First-principles data

At the a hydrogen-like model (on r2SCAN+rVV10's band mass) level, Bi vacancy in BiSb7Te12 (space group C2/m) (remark: a hydrogen-like estimate) shows a defect acceptor ionization energy E_A − E_V calculated with HSE06 of 0.00 eV and an ionisation energy of the defect's deepest level with respect to the nearer band edge (HSE06) of 0.01 eV.
At the r²SCAN level, the (041) surface of Zn16TeSe15 (space group Cm) shows a surface formation energy of 0.37 J m-2.
According to r2SCAN+rVV10, Hg2SeS (space group No. 156) has an average volume per atom of 27.3 A^3/atom.
At the r²SCAN level, In4Mg7La3 (space group No. 12) shows an average volume per atom of 26.4 A^3/atom.
According to r²SCAN, the (10-11) surface plane of Ag2Ba (space group No. 191) has a surface formation energy of 0.52 J m-2.
At the GGA-PBEsol level, an interstitial fluorine atom in La8Ge5Bi (space group No. 82) shows a binding energy of a single interstitial F atom of 4.37 eV, a relaxation volume Ω_rel of an interstitial fluorine atom of 11.8 Å³ and a total magnetic moment of the cell with one extra F atom relative to the pristine cell of 0.00 μB.
At the r²SCAN level, Be2PN3 (space group Cmc21) shows a mass density of 3.22 g/cm^3 and a cohesive energy (E_coh) of 5.38 eV per atom.
At the r²SCAN level, the (103) surface of GdNi2Ge2 (space group I4/mmm) shows a work function φ of 4.21 eV.
According to the study of a defect (r2SCAN+rVV10, against HSE06's band edges), a beryllium dopant on a carbon site in C6H12O (space group No. 7) has a formation energy of the defect with the Fermi level at mid-gap, under growth conditions that favour it of 3.27 eV.
At the r2SCAN+rVV10 level, zircon-type YAsO4 shows a mass density of 4.85 g/cm^3, an energy relative to competing phases of 10 meV atom⁻¹ and a cohesive energy (E_coh) of 5.78 eV per atom. Experiment gives it a density of 4.866 g/cm³ (chernovite, single crystal, calculated from X-ray cell).
According to r2SCANh, InY3O6 (space group No. 148) has an average volume per atom of 14.4 A^3/atom.
At the DD-RSH-CAM with spin-orbit coupling level, SrAlSiN3 (space group Cc) shows a calculated band gap of 5.41 eV.
At the r²SCAN level, Ga3Ca3Si2 (space group No. 63) shows an elastic shear modulus of 38 GPa and a Young's modulus of 93 GPa.
According to r²SCAN, the (01-15) surface of L11 PtCu (space group R-3m) has a surface formation energy of 1.96 J m-2.
According to r²SCAN, CdCu2GeSe2S2 (space group No. 31) has an average volume per atom of 21.4 A^3/atom.
According to an optimally tuned hybrid (PBE-based), Sb2AsS2 (space group C2/m) has a tuned SR EXX fraction of 21.5 % and a Wannier function spread (tuning orbital) of 5.92 Å².
At the an estimate of Ce³⁺'s light (r2SCAN+U ΔSCF and a learned potential's force constants) level, Sr2Sn(OH)8 (space group P21/c) shows an estimated Ce³⁺ Stokes shift of 0.28 eV and an estimated spectral width of each of the two luminescence bands of trivalent cerium at 300 K of 221 meV.
According to HSE, LiKTe2 (space group No. 62) has a calculated band gap of 1.40 eV.
At the HSEsol level, Cu8In4Al4AsTe15 (space group P1) shows an enthalpy of formation of -0.41 eV per atom.
At the r²SCAN level, Ti2MnSr3O9 (space group No. 123) shows an elastic shear modulus of 124 GPa and a Young's modulus of 306 GPa.
According to r²SCAN, AlInSe2 (space group No. 140) has an elastic shear modulus of 24 GPa and a Young's modulus of 59 GPa.
At the r²SCAN level, GaFe3B (space group No. 12) shows a total magnetic moment per atom of 0.00 Bohr magnetons per atom.
According to GGA-PBEsol, FeLiP (space group No. 129) has a bulk modulus B of 83 GPa.
According to r²SCAN, Pt3Ge2 (space group No. 63) has a bulk modulus B of 188 GPa.
At the r²SCAN level, TiSiO4 (space group I41/amd) (no spin) shows a mass density of 4.00 g/cm^3 and a cohesive energy (E_coh) of 6.51 eV per atom.
According to r²SCAN, the (01-15) surface plane of Cu3IrLa2 (space group No. 166) has a surface formation energy of 0.98 J m-2.
At the the study of a defect (r2SCAN+rVV10, along one configuration coordinate) level, N on O's site in Sr2ScGaO5 (space group Ima2) shows a Huang-Rhys factor of the defect of 18.6 and a room-temperature linewidth of the acceptor emission band of 0.62 eV.
According to r2SCAN+rVV10, Pb3GeI8 (space group R-3m) has a total magnetic moment per atom of 0.00 Bohr magnetons per atom.
At the r²SCAN level, a neutral indium vacancy in In7Pt2Zr (space group No. 139) shows a net magnetic moment of the vacancy supercell relative to the pristine supercell of 0.00 μB.
According to r2SCANh, CaAl2Si2-type Cd2BaAs2 (space group No. 164) has a calculated band gap of 1.13 eV. As measured, Cd2BaAs2 (P-3m1) has a band gap of 0.73 eV (powder, photoluminescence).
At the r²SCAN level, Ga2Zr (space group No. 65) shows an elastic shear modulus of 70 GPa and a Young's modulus of 174 GPa.
At the r²SCAN level, the (211) surface of Th2Tl (space group I4/mcm) shows a surface formation energy of 1.07 J m-2.